Na2HF in P4/mmm / PBEsol / bulk modulus K: 36 GPa
CsYTe2 in R-3m / LDA / bulk modulus K: 33 GPa
graphite (C) in P63/mmc, +1.2% biaxial strain in the (0001) plane / rev-vdW-DF2 / bulk modulus K: 143 GPa; vs measured: C (graphite, P63/mmc): bulk modulus 33.8 GPa (high-pressure compression)
VWN2 in Imm2 / PBEsol / bulk modulus K: 386 GPa
GaBP2 in P-4m2 / PBEsol / bulk modulus K: 117 GPa
IrHg2 in P4/mmm / LDA / bulk modulus K: 143 GPa
Ta3InC in Pm-3m / PBEsol / bulk modulus K: 214 GPa
Re in Fm-3m / PBEsol / bulk modulus K: 390 GPa; vs measured: Re (P63/mmc): bulk modulus 372 GPa (300 K)
AlRu in P6_3/mmc, on the lattice of AlCu / r2SCAN / bulk modulus K: 253 GPa; vs measured: unstrained AlRu (Pm-3m): bulk modulus 208 GPa
LiIr in P-6m2 / PBEsol / bulk modulus K: 158 GPa
B1 NaF / PBE / bulk modulus K: 46 GPa; vs measured: bulk modulus 49 GPa (polycrystal, 298 K)
AuAg2Pd in P-6m2 / PET-OMat-S (machine-learned potential) / bulk modulus K: 116 GPa
NaScS2 in R-3m / PBEsol / bulk modulus K: 56 GPa
2H-ZnS / PBEsol / bulk modulus K: 79 GPa; vs measured: bulk modulus 76.4 GPa (single crystal)
Ti2AgAl in P3m1 / PET-MAD-S 1.6 (machine-learned potential) / bulk modulus K: 91 GPa
GeO2 in I41/amd / PBEsol / bulk modulus K: 182 GPa; vs measured: GeO2 (rutile, P42/mnm): bulk modulus 257.6 GPa (ultrasonics)